Simulation summary

Calculations on Na<sub>2</sub>Te<sub>2</sub> (space group P6<sub>3</sub>/mmc, No. 194) with r2SCAN+rVV10 yield a total magnetic moment per atom of 0.00 μ_B/atom.

Calculations on MgNd<sub>2</sub>O<sub>6</sub>Sn (space group P2<sub>1</sub>/c, No. 14) with HSE06 hybrid DFT yield a formation energy per atom of -2.85 eV atom⁻¹.

Calculations on CoNbO<sub>4</sub> (space group I4<sub>1</sub>md, No. 109) with r2SCAN meta-GGA yield a volume of 10.2 Å3/atom. Measurements on CoNbO4 (C2/m) find a volume of 11.76 Å³/atom (diffraction).

Calculations on BCoPr (space group P4/nmm, No. 129) with r2SCAN+rVV10 yield a bulk elastic modulus of 67 GPa.

Calculations on the Cu<sub>3</sub>NbSe<sub>2</sub>Te<sub>2</sub> (110) surface (space group Cmm2, No. 35) with r2SCAN+rVV10 yield a surface energy σ of 0.57 J m-2.

Calculations on the As<sub>2</sub>H<sub>2</sub>O<sub>6</sub>Zr (0001) surface (space group P-3m1, No. 164) with r2SCAN+D4 yield an IP of 6.42 eV.

With r2SCAN meta-GGA, we obtain for the BaO<sub>3</sub>Pb (010) surface (space group Imma, No. 74) (remark: may be polar) a surface energy σ of 0.97 J m-2.

With r2SCAN+rVV10, we obtain for the AgAl<sub>2</sub>CuO<sub>4</sub> (11-20) surface (space group P-6m2, No. 187) a surface energy σ of 1.68 J m-2.